Calculated properties

- Ruddlesden-Popper Ba2ZrO4 (I4/mmm): HSE06 hybrid DFT atomic volume 16.8 Å³ per atom [observed: volume 17.16 Å³/atom (diffraction)]
- tantalum manganese selenide Ta₂MnSe₄ (P-1), W on the Mn site, 1/4 substitution: r2SCAN meta-GGA electronic density of states near the Fermi level (within about 0.4 eV) 0.302 states/eV per atom, spin polarization around the Fermi energy -3.88 %, total magnetization of the cell 2.777 μ_B, largest local magnetic moment (spin contribution) 4.346 μ_B
- titanium tantalum carbide TiTa₅C₃ (R3), neutral Ta vacancy (site 2 of 3), 36-site supercell, all Δμ = 0 relative to the elemental phases: MACE-MPA-0 (machine-learned potential) ΔEf 4.51 eV
- Ge₆SnTe₈ (R-3), isolated sheet, layer number N = 1: HSEsol calculated band-gap energy 0.41 eV
- Mn-Co-Al compound Mn₂CoAl (F-43m), Ge on the Co site, 1/8 substitution: r2SCAN meta-GGA (remark: doubtful: the run may have ended in a false, metastable or unconverged electronic or spin state) total magnetization of the cell 69 μ_B, largest local magnetic moment (spin contribution) 3.876 μ_B
- RhPt4Al5 (P4/m), (101) surface, 5.6 Å film: HISS (remark: doubtful: it includes the strain energy of another functional's geometry) surface energy 1.68 J m⁻²
- SnIn₂TeO₈(010) slab (Cmmm), film thickness 10.5 Å: DFT-LDA CBM depth below vacuum 6.52 eV
- Fr2PdH6 (Fm-3m): r2SCAN meta-GGA atomic volume 21.4 Å³ per atom
- MoSi₃C₄ (Cm): DFT-LDA (remark: doubtful: it includes the strain energy of another functional's geometry) E_form 0.15 eV atom⁻¹
- Sc3NiGa3Ge2 (P-62m), (10-10) surface, 5.7 Å film: r2SCAN meta-GGA vacuum work function 3.79 eV
- Sc₄P₃N (Pm-3m): r2SCAN meta-GGA atomic volume 17.2 Å³ per atom
- FeCo8Ni3 (P-31m), (10-10) surface, 3.7 Å film: PET-OMat-S (machine-learned potential) surface energy 2.50 J m⁻²